formula & symmetry & case & expt. & method & remark & result \\
\hline
AgAl2NbCo8 & P3m1 & - & - & PET-OMat-S (machine-learned potential) & - & lowest optical phonon at the zone centre (negative if imaginary) 54.68 cm⁻¹ \\
chalcopyrite magnesium silicon arsenide & - & - & optical gap 1.83 eV (at an unstated temperature) & HSE06@PBE & - & calculated band gap 1.84 eV \\
IrCo$_2$Ni & Pmmm & under +3.6% shear between [010] and [001] & - & DFT (PBE) & not the ground state & mean distance to the nearest neighbour 2.493 Å; shortest distance from Ni to its first shell of neighbours 2.498 Å; longest distance from Ni to its first shell of neighbours 2.584 Å \\
HfTa3O8 & Cmmm & - & - & DFT-LDA & doubtful & density of states within about 0.4 eV of the Fermi level 0.800 states/eV per atom \\
2H-silver cobalt oxide & - & - & - & DFT (PBEsol) & - & lowest optical phonon at the zone centre (negative if imaginary) 43.83 cm⁻¹ \\
SrNbO$_3$ & Pnma & - & volume 13.07 Å³/atom (diffraction) & DFT (PBE) & - & volume 13.3 Å³/atom \\
TiSi2O6 & C222 & -2.4% uniaxial strain along [010], other dimensions held & - & DFT (PBE) & without LO-TO splitting & highest zone-center phonon frequency 1152 cm-1 \\
Cr$_2$PbGeI$_2$ & - & 2D form, in-plane ε$_{xx}$ = ε$_{yy}$ = +0.5% & - & DFT (PBEsol) & doubtful & density of states within about 0.2 eV of the Fermi level 0.417 states/eV per atom; spin polarisation near the Fermi level 66.43 % \\
Pt$_2$Cu$_3$Al$_5$ & P4/mmm & - & - & PET-OMat-S (machine-learned potential) & without LO-TO splitting & highest zone-center phonon frequency 363 cm-1 \\
TaVO$_5$ & I4mm & - & - & vdW-DF-cx & doubtful: it includes the strain energy of another functional's geometry & formation energy -2.44 eV/atom \\
TaN & P63/mmc & on the lattice of ZrN & - & DFT (PBE) & - & density of states within about 0.2 eV of the Fermi level 0.284 states/eV per atom \\
KSrHfBiO6 & F-43m & -0.75% biaxial strain in the (111) plane & - & DFT (PBE) & - & lattice constant a 8.325 Å; density 7.025 g/cm³; mean distance to the nearest neighbour 2.235 Å; shortest distance from Sr to its first shell of neighbours 2.892 Å; longest distance from Sr to its first shell of neighbours 3.023 Å; strain normal to the (111) plane 0.628 % \\